Simulation summary

DFT-r2SCAN gives Cd$_{8}$PdNi$_{3}$ (space group Pm-3m) a cell volume per atom of 19.7 Å3/atom.

DFT-PBEsol gives ZrHf$_{3}$CN$_{3}$ (space group Pmmm) a cell volume per atom of 11.7 Å3/atom.

DFT-HSE06 gives Hg2Zn3S2Te3 (space group Imm2) (+2% uniaxial strain along [100]) a cell volume per atom of 27.7 Å3/atom.

AM05 predicts that InNi$_{2}$PdSb (space group P3m1) (at 2.5 GPa) has a cell volume per atom of 15.8 Å3/atom.

vdW-DF3-opt2 gives SrAg2GaS4 (space group I-42m) a cell volume per atom of 21.4 Å3/atom.

MACE-MPA-0 (machine-learned potential) gives InZnAsSe (space group R3m) (-0.5% biaxial strain in the (0001) plane) a cell volume per atom of 26.7 Å3/atom.

DFT-HSE06 gives Zn$_{2}$Mg$_{2}$S$_{3}$Se (space group P3m1) a cell volume per atom of 22.2 Å3/atom.

DFT (LDA) predicts that TiZrB$_{4}$ (space group P6/mmm) (1 + 1 superlattice) has a cell volume per atom of 9.0 Å3/atom.

r2SCAN+D4 gives TeSe$_{3}$O$_{8}$ (space group Ama2) a cell volume per atom of 15.0 Å3/atom.

r2SCAN+SOC gives Y$_{2}$GeC (space group R-3m) a cell volume per atom of 20.8 Å3/atom.

DFT-r2SCAN predicts that MnNa$_{2}$GeS$_{4}$ (space group I-4) has a cell volume per atom of 23.6 Å3/atom.

r2SCAN+D3(BJ) predicts that YHgNS (space group R-3m) has a cell volume per atom of 19.7 Å3/atom.

r2SCAN+rVV10 gives Pt$_{4}$GeSi (space group P4mm) a cell volume per atom of 15.3 Å3/atom.

DFT-PBEsol gives CdZn4SSe4 (space group I-4m2) a cell volume per atom of 22.7 Å3/atom.

MACE-MPA-0 (machine-learned potential) predicts that Be$_{2}$SeTe (space group P-4m2) has a cell volume per atom of 20.3 Å3/atom.

DFT (LDA) gives AlZn$_{2}$NO$_{2}$ (space group Cmc2$_{1}$) a cell volume per atom of 10.9 Å3/atom.

PET-MAD-S 1.6 (machine-learned potential) predicts that HfSn$_{2}$SiO$_{8}$ (space group C2/m) has a cell volume per atom of 11.0 Å3/atom.

LAK predicts that SnCd$_{2}$Mg (space group P4/mmm) has a cell volume per atom of 24.3 Å3/atom.

rev-vdW-DF2 predicts that infinite-layer CuCaO$_{2}$ (-1% uniaxial strain along [100]) has a cell volume per atom of 11.9 Å3/atom.

r2SCAN+rVV10 predicts that Sn2PtSeS5 (space group Cm) has a cell volume per atom of 22.7 Å3/atom.

DFT-r2SCAN gives InScN$_{2}$ (space group C2/m) a cell volume per atom of 12.0 Å3/atom.

revTPSS gives orthorhombic OsB$_{2}$ (at 1.5 GPa) a cell volume per atom of 9.0 Å3/atom. As measured, OsB2 (Pmmn) at ambient pressure has a volume of 9.14 Å³/atom (diffraction).

BEEF-vdW predicts that Ta$_{2}$SiGe$_{3}$ (space group Cm) has a cell volume per atom of 16.0 Å3/atom.

HISS predicts that Sn$_{4}$Cr (space group Im-3m) has a cell volume per atom of 25.9 Å3/atom.

DFT-HSE06 predicts that Zr$_{2}$SeS (space group Imma) has a cell volume per atom of 19.1 Å3/atom.

DFT-r2SCAN gives Pt10PdAu (space group C2/m) a cell volume per atom of 15.4 Å3/atom.

PET-MAD-S 1.6 (machine-learned potential) predicts that GaInCdSe$_{2}$Te$_{2}$ (space group C2) (at 4 GPa) has a cell volume per atom of 28.2 Å3/atom.

DFT-HSE06 gives Al$_{3}$Ga$_{2}$InSb$_{6}$ (space group P3m1) a cell volume per atom of 30.1 Å3/atom.

DFT-PBEsol predicts that BiCa$_{2}$Sb$_{2}$ (space group Immm) has a cell volume per atom of 29.4 Å3/atom.

DFT-r2SCAN gives Sc3Co6AlIn2 (space group C2/m) a cell volume per atom of 14.1 Å3/atom.

BEEF-vdW gives In3AlSb2As2 (space group R3m) a cell volume per atom of 31.9 Å3/atom.

MS2 gives KSe (space group P6$_{3}$/mmc) a cell volume per atom of 34.2 Å3/atom.